Calculated properties

Crystal  Space group  Case  measured  Theory  Remark  Volume [Å³ per atom]
HZO  No. 115  -  -  LDA+U  -  10.7
HgZn3Se4  No. 6  -1.5% isotropic strain within the (010) plane  -  PBEsol  -  23.6
CZTS  No. 82  uniaxial strain ∥ [001]: -3%  unstrained Cu2ZnSnS4 (I-4): volume = 20.02 Å³/atom (293 K, diffraction)  PET-OMat-S (machine-learned potential)  -  20.2
antimony trisulfide  No. 166  -  Sb2S3 (Pnma): volume = 24.25 Å³/atom (173 K, diffraction)  rev-vdW-DF2  -  24.6
MnHfSr2O6  No. 123  -  -  CHGNet 0.3.0 (machine-learned potential)  not the ground state  13.0
VTaO5  No. 6  -  VTaO5 (Pnma): volume = 16.19 Å³/atom (diffraction)  PET-MAD-S 1.6 (machine-learned potential)  -  12.4
zinc-blende ZnSe  F-43m  -  volume = 22.76 Å³/atom (diffraction)  LDA  -  21.5
Sr2ZrTiO6  I4/m  +0.75% biaxial strain in the (001) plane  -  MACE-MPA-0 (machine-learned potential)  -  13.5
SnNbS2Se2  No. 10  -  -  PBE+D3(BJ)  -  22.5
Zn2SO4  No. 13  -0.75% isotropic strain within the (001) plane  -  MACE-MPA-0+D3(BJ) (machine-learned potential)  -  14.3
SnAg4  No. 68  -  -  PBE  -  21.1
In2PAs  P-4m2  -  -  revPBE  -  28.4
NiNaKF4  No. 107  uniaxial strain ∥ [110]: -2%  -  PET-OMat-S+D3(BJ) (machine-learned potential)  -  14.0
GaN  R-3m  -  GaN (P63mc): volume = 11.52 Å³/atom (diffraction)  WC  -  12.1
Al6Co2Pt  No. 123  -  -  PBE  -  15.9
TiHfGe2Si2  No. 5  uniaxial strain ∥ [001]: +0.8%  -  r²SCAN  -  16.0
β-NaS  P63/mmc  +0.5% biaxial strain in the (0001) plane  unstrained NaS (R-3m): volume = 26.23 Å³/atom (diffraction)  PBEsol  -  21.7
hexagonal cadmium sulfide  -  +0.75% isotropic strain within the (0001) plane  unstrained CdS (P63mc): volume = 25.12 Å³/atom (diffraction)  PBE  -  26.4
Al3Ga4As6Sb  No. 119  -  -  PBE+D3  -  24.3
cubic SrF2  Fm-3m  -0.75% biaxial strain in the (001) plane  unstrained SrF2 (Fm-3m): volume = 16.26 Å³/atom (diffraction)  LDA  -  15.0
AlGaIn2S6  No. 187  -  -  PBEsol  -  20.7
simple cubic Bi  Pm-3m  -  Bi (R-3m): volume = 35.38 Å³/atom (diffraction)  SevenNet-l3i5 (machine-learned potential)  -  35.2
CdPb4S4Se  No. 8  -  -  PET-OMat-S (machine-learned potential)  -  26.4
hexagonal gadolinium oxide  No. 164  -  Gd2O3 (Ia-3): volume = 15.80 Å³/atom (293 K, diffraction)  MACE-MPA-0 (machine-learned potential)  -  14.4
scandium diiodide  No. 225  -  -  r²SCAN  -  33.7
Ni3Al4  C2/m  +1% uniaxial strain along [010]  -  SevenNet-l3i5 (machine-learned potential)  -  14.1
Sn2Cu3CdO8  No. 44  -  -  PBEsol  -  12.1
NiPtCu2  No. 156  -  -  SevenNet-0 (machine-learned potential)  -  12.8
ZnMgGe2O6  No. 146  -  -  r²SCAN+rVV10  -  9.7
AuCsBr2Cl  No. 8  -1% isotropic strain within the (100) plane  -  PBEsol  -  31.5
WNbSe2Te2  P3m1  -1.6% biaxial strain in the (0001) plane  -  rev-vdW-DF2  -  23.2
AlIn2ScN4  No. 5  -  -  PBE  -  11.6